Formula & Symmetry & System & Theory & Remark & Result & measured \\
\hline
Sc2AgTiN4 & P-6m2 & -1% biaxial strain parallel to (0001) & GGA-PBEsol & - & strain perpendicular to the (0001) plane 0.762 % & - \\
Bi2Al4O9 & Pbam & - & GGA-PBEsol & - & lattice constant a 7.693 Å; unit-cell parameter b 8.151 Å; unit-cell edge length c 5.709 Å; crystallographic density Dx 6.215 g/cm³; mean NN distance 1.858 Å; shortest bond length from O to its first coordination sphere 1.746 Å & a = 7.713, b = 8.114, c = 5.691 Å (diffraction, on the paper's own axes), density = 6.12 g/cm³ \\
Ga4N3As & P3m1 & -3% uniaxial strain parallel to [1-100] & DFT-LDA & - & volume 13.2 Å3/atom & - \\
AuIn3 & Pm-3n & at the lattice parameters of AuTl3 & GGA-PBE & - & density of states within about 0.2 eV of the Fermi energy 0.402 states/eV per atom & - \\
InGa2P2As & Imm2 & - & GGA-PBE & - & E_form -0.32 eV atom⁻¹ & - \\
Ca2Pb3Sn3 & P-4m2 & - & GGA-PBEsol & - & volume 27.3 Å3/atom & - \\
SnSi7C8 & R3m & uniaxial strain ∥ [11-20]: +2%, transverse dimensions constant & PET-OMAD-S (machine-learned potential) & - & ΔE vs. the undeformed cell 5.544 meV/atom; σ_uniaxial (tensile > 0) 7.974 GPa & - \\
PbSrPt2O6 & P-6m2 & - & DFT-LDA & doubtful: it includes the strain energy of another functional's geometry & E_form -1.31 eV atom⁻¹ & - \\
IrCuAl2 & P3m1 & at the lattice parameters of NiCuAl2 & GGA-PBE & - & density of states within about 0.2 eV of the Fermi energy 0.384 states/eV per atom; mean carrier speed at the Fermi energy 6.691 10⁵ m/s & - \\
MgSnN2 & Ima2 & - & PET-OMat-S (machine-learned potential) & - & lowest zone-centre optic mode frequency (negative when imaginary) -202.5 cm⁻¹ & - \\
La2MnNiO6 & Fm-3m & - & r2SCAN+rVV10 & - & net magnetization 0.50 μB/atom & La2MnNiO6 (double perovskite, P21/c): saturation moment per atom = 0.496 μB (ceramic, low temperature) \\
Fe3NiB4 & Imm2 & -1% uniaxial strain parallel to [001] & MACE-MPA-0 (machine-learned potential) & - & ΔE vs. the undeformed cell 0.863 meV/atom; σ_uniaxial (tensile > 0) -3.568 GPa & - \\
Pt2PdNiSi4 & Pm & - & PET-OMat-S (machine-learned potential) & - & G_Hill 59.73 GPa; Hill-averaged Young's modulus 159.5 GPa & - \\
Sr2HfTiO6 & Amm2 & - & SevenNet-0 (machine-learned potential) & - & lowest zone-centre optic mode frequency (negative when imaginary) 69.00 cm⁻¹ & - \\
Ag2TaNbO6 & R3 & biaxially strained by +4.5% in the (0001) plane, cell otherwise fixed & GGA-PBE & - & electron band mass 0.54 m_0 & - \\
Au2O3 & Fdd2 & at 4 GPa & GGA-PBEsol & - & lattice constant a 10.46 Å; unit-cell parameter b 12.77 Å; unit-cell edge length c 3.773 Å; crystallographic density Dx 11.65 g/cm³; mean NN distance 1.973 Å; shortest bond length from O to its first coordination sphere 1.955 Å & Au2O3 (Fdd2): a = 10.52, b = 12.827, c = 3.838 Å (diffraction, on the paper's own axes); Au2O3 (Fdd2) at ambient pressure: density = 11.33 g/cm³ \\